Simulation summary

## monoclinic Ti₂AsPSe₈ in C2/m
r²SCAN+D3(BJ) results
density: 5.165 g/cm³
mean distance to the nearest neighbour: 2.516 Å
lattice constant a: 12.06 Å
lattice constant b: 6.949 Å
lattice constant c: 8.711 Å
β of the conventional cell: 132.8 °

## tetragonal Zr₅C₂N₃ in I4/mmm
r²SCAN+rVV10 results
density of states within about 0.2 eV of the Fermi level: 0.254 states/eV per atom

## hexagonal SrAuAs in P6₃/mmc
PET-MAD-S 1.6 (machine-learned potential) results
volume: 25 Å³/atom

## Cu2CdGeS4 in I-42m, (100) surface, 5.5 Å film
HSE results
calculated band gap: 1.7 eV
observed: bulk Cu2CdGeS4 (orthorhombic wurtzite-like, Pmn21): band gap 2.05 eV (quoted from earlier experiment)

## orthorhombic Y₂CoNi₃As₄ in C222, Sn_As (site 3 of 3), 1 in every 12 substituted
r²SCAN results
lattice constant a: 5.861 Å
lattice constant b: 5.865 Å
lattice constant c: 9.430 Å
mean distance from the doped site to its 5 nearest neighbours: 2.540 Å
change in volume per atom: 1.900 %

## rhombohedral La₈AsTe₄S₃ in R-3m, neutral V_La (next to 3 S and 3 Te), 32-atom supercell, elemental reference states
PET-OMAD-S (machine-learned potential) results
formation energy: 1.9 eV

## tetragonal Cs₂InBr₄Cl in I4mm
GGA-PBEsol results
calculated band gap: 2.6 eV

## perovskite InCrO₃, (1 0 0) surface plane, thickness t = 8.0 Å
GGA-PBEsol results
remark: not the ground state
surface energy: 1.5 J/m2

## Ta6FeAlGa in P-6
r²SCAN results
volume: 17 Å³/atom

## rhombohedral Cd₇Se₂Te₅ in R3m, neutral Hᵢ, 42-atom supercell
HSE results
remark: doubtful
net spin moment of the cell: 0.500 μB
largest spin moment on one atom: 0.043 μB

## monoclinic MoRu in C2, (1 0 0) surface plane, thickness t = 10.5 Å
GGA-PBEsol results
surface energy: 3.1 J/m2

## GdPdSb in P63mc, (10-10) surface, 7.9 Å film
MACE-MPA-0 (machine-learned potential) results
surface energy: 1.1 J/m2

## cubic ZrTiMoCu in F-43m
r²SCAN results
density of states within about 0.4 eV of the Fermi level: 0.739 states/eV per atom

## tetragonal Hf₂Au₂In in P4₂/mnm
r²SCAN results
density of states within about 0.4 eV of the Fermi level: 0.521 states/eV per atom
shear modulus (Hill average): 63.06 GPa
Young's modulus (Hill average): 165.3 GPa
elastic constant C11: 207.1 GPa
elastic constant C12: 105.8 GPa
elastic constant C13: 112.7 GPa

## monoclinic V₁₆SiC₄ in C2/m, neutral v_V (site 2 of 6), 42-atom supercell
r²SCAN+D3(BJ)-ATM results
density of states within about 0.4 eV of the Fermi level: 0.773 states/eV per atom

## orthorhombic Ti₃Ir₂NiInAl₂ in Amm2
r²SCAN results
lattice constant a: 3.045 Å
lattice constant b: 12.51 Å
lattice constant c: 7.229 Å

## Cu2In2S3Te in C2, Ag substituting for Cu, 1 in 8
MACE-MPA-0 (machine-learned potential) results
substitution energy: 0.2 eV

## Ge2SnF8 in C2/m, sheet, 3 layers
optB88-vdW results
electron affinity: 3.8 eV

## rhombohedral CaRuPd₂Ga₄ in R-3m, Sr_Ca, 1 in every 4 substituted
r²SCAN+SOC results
remark: doubtful: it includes the strain energy of another functional's geometry
substitution energy: 0.0 eV

## orthorhombic VWMoGe₆ in Fmm2
PET-OMat-S (machine-learned potential) results
lowest optical phonon at the zone centre (negative if imaginary): 103.2 cm⁻¹

## cubic Sc₂FePt in Fm-3m, neutral V_Fe, 32-atom supercell, elemental reference states
r²SCAN results
formation energy: -1.5 eV

## tetragonal Cs₂Ga₃ in I4/mmm, (1 0 1) surface plane, thickness t = 5.8 Å
BEEF-vdW results
calculated band gap: 0.0 eV

## monoclinic Al₂In₂AsSb₃ in C2
OFR2 results
electron effective mass: 0.06 m_e

## CaAl3Ge in P1, Y substituting for Ca, 1 in 5
GGA-PBEsol results
density of states within about 0.4 eV of the Fermi level: 0.427 states/eV per atom